Calculations on LiGaO2 (P41212) with HSE06@PBE yield a computed smallest valence-to-conduction band gap at the same k-point of 5.052 eV. In experiments on LiGaO2 (Pna21), the band gap is 5.2 eV. Calculations on a (0 0 1) slab of GeSiO<sub>4</sub> (P2<sub>1</sub>/c) (7.1 Å slab) with HSEsol yield a computed smallest valence-to-conduction band gap at the same k-point of 4.871 eV. Calculations on InP (indium phosphide) with WC yield a computed smallest valence-to-conduction band gap at the same k-point of 0.531 eV. When InP (F-43m) is measured, the band gap is 1.34 eV (298 K). Calculations on Tl<sub>2</sub>CdSnTe<sub>4</sub> (I-42m) with PBE0@PBE yield a computed smallest valence-to-conduction band gap at the same k-point of 1.664 eV. With SCAN, we obtain for rock-salt strontium sulfide (Fm-3m) a computed smallest valence-to-conduction band gap at the same k-point of 3.391 eV. As measured, it has a smallest direct gap of 4.83 eV (NaCl structure, 2 K, at X). Calculations on CdCl<sub>2</sub> (cadmium chloride) (R-3m) with HSE06@PBE yield a computed smallest valence-to-conduction band gap at the same k-point of 4.985 eV. In the lab, it shows a band gap of 6.4 eV (single crystal, near-normal-incidence reflectance). Calculations on a (1 0 0) slab of Cd<sub>3</sub>SeTe<sub>2</sub> (Imm2) (9.0 Å slab) with PBE yield a computed smallest valence-to-conduction band gap at the same k-point of 1.469 eV. With HSE06, we obtain for SnGeO<sub>4</sub> (P-42<sub>1</sub>m) a computed smallest valence-to-conduction band gap at the same k-point of 2.469 eV.